Computed values

Calculations on monoclinic Cu4Al2InBS8 (space group C2) (+0.5% biaxial strain in the (001) plane) with r2SCAN yield a lattice constant a of 7.459 Å, a lattice constant b of 10.39 Å, a lattice constant c of 7.424 Å, a density of 3.983 g/cm³, a mean distance to the nearest neighbour of 2.186 Å and a shortest distance from Cu to its first shell of neighbours of 2.271 Å.

With PBE, we obtain for orthorhombic La5Ni2Sn4 (space group Pbam) a lattice constant a of 7.882 Å, a lattice constant b of 17.75 Å and a lattice constant c of 4.216 Å.

With PBEsol, we obtain for monoclinic FeCoPd4Ni10 (space group C2/m) (-0.5% uniaxial strain along [010]) a lattice constant a of 5.538 Å, a lattice constant b of 14.92 Å, a lattice constant c of 5.110 Å, a density of 9.982 g/cm³, a mean distance to the nearest neighbour of 2.450 Å and a shortest distance from Ni to its first shell of neighbours of 2.419 Å.

With r²SCAN+D3(BJ), we obtain for monoclinic C2H6Hg (space group P2_1/c) a lattice constant a of 3.855 Å, a lattice constant b of 7.539 Å, a lattice constant c of 7.398 Å, a density of 4.004 g/cm³, a mean distance to the nearest neighbour of 1.203 Å and a β of the conventional cell of 117.1 °.

Experiment gives SnO (tP4, P4/nmm) a density of 6.45 g/cm³. With r²SCAN+rVV10, we obtain for SnO (space group I4/m) a lattice constant a of 10.21 Å, a lattice constant c of 3.259 Å, a density of 5.262 g/cm³, a mean distance to the nearest neighbour of 2.104 Å, a shortest distance from O to its first shell of neighbours of 2.104 Å and a longest distance from O to its first shell of neighbours of 2.129 Å.

Calculations on monoclinic PbTiGeO5 (space group C2/c) with r2SCAN yield a lattice constant a of 6.876 Å, a lattice constant b of 9.144 Å, a lattice constant c of 7.265 Å, a density of 6.484 g/cm³, a mean distance to the nearest neighbour of 1.877 Å and a β of the conventional cell of 113.9 °.

Calculations on tetragonal Ti4RuFe3 (space group I4/mmm) (at 2 GPa) with r2SCAN yield a lattice constant a of 4.196 Å, a lattice constant c of 23.75 Å, a density of 7.306 g/cm³, a mean distance to the nearest neighbour of 2.561 Å, a shortest distance from Ru to its first shell of neighbours of 2.584 Å and a longest distance from Ru to its first shell of neighbours of 2.585 Å.

In the lab, unstrained Sr2Ti2Sb2OF2 (I4/mmm) shows a = 4.109 Å. With r2SCAN, we obtain for Sr2Ti2Sb2OF2 (space group I4/mmm) (+1% biaxial strain in the (001) plane) a lattice constant a of 4.146 Å, a lattice constant c of 20.85 Å, a density of 5.266 g/cm³, a mean distance to the nearest neighbour of 2.439 Å, a shortest distance from F to its first shell of neighbours of 2.492 Å and a longest distance from F to its first shell of neighbours of 2.492 Å.

With r2SCAN, we obtain for Ti6AgAu (space group Pm-3) a lattice constant a of 5.104 Å, a density of 7.394 g/cm³ and a mean distance to the nearest neighbour of 2.615 Å.